DFT results

r2SCAN predicts that monoclinic TiV$_2$S$_4$ [C2/m] has a states at the Fermi level per eV per atom of its element (Ti 3d) of 0.20, a states at the Fermi level per eV per atom of its element (V 3d) of 0.51 and a states at the Fermi level per eV per atom of its element (S 3p) of 0.041.
r²SCAN+rVV10 predicts that K2TiSb2Se6 [C2/m] has a hole mass (along b) of 0.12 m_e, a hole mass (along a) of 0.24 m_e and a hole mass (normal to the ab plane) of 4.6 m_e.
r2SCAN gives monoclinic ScZn$_{11}$Al [C2/m] an interband ε2 (3 eV) of 24 and an interband ε2 (5 eV) of 3.9.
r²SCAN+rVV10 predicts that orthorhombic Ba$_2$YInS$_5$ [Cmc2$_1$] has a field gradient Vzz (Y) of 2.18 ×10²¹ V/m², a field gradient's asymmetry (Y) of 0.91, a field gradient Vzz (In) of 11.8 ×10²¹ V/m², a field gradient's asymmetry (In) of 0.77, a quadrupole coupling size (In) of 220 MHz and a highest NQR line (In) of 34.9 MHz.
r2SCAN gives Cr2IrC [P63/mmc] an absorption of a small sphere in water (400 to 700 nm) of 9.4 μm²/μm³ and an absorption of a small sphere in water (700 to 1350 nm) of 3.1 μm²/μm³.
r2SCAN predicts that monoclinic YAu$_6$In$_2$ [C2/m] has a width of hyperbolic range of 0.00 eV and a mean interband ε2 from 800 to 2500 nm of 53.
r2SCAN gives tetragonal TiTaFe$_2$ [P4/mmm] an electrons per atom (filled shells, Ti 3d) of 2.9, a band centre from the Fermi level (filled shells, Ti 3d) of -2.08 eV, an electrons per atom (filled shells, Ta 5d) of 4.1, a band centre from the Fermi level (filled shells, Ta 5d) of -2.91 eV, an electrons per atom (filled shells, Fe 3d) of 6.9 and a band centre from the Fermi level (filled shells, Fe 3d) of -2.03 eV.
r2SCAN gives FePt [Pmma] an energy of formation of -0.3 eV/atom. In the lab, FePt (P4/mmm) shows a formation enthalpy of -45.9 kJ/mol, or -0.238 eV per atom (give or take 0.02).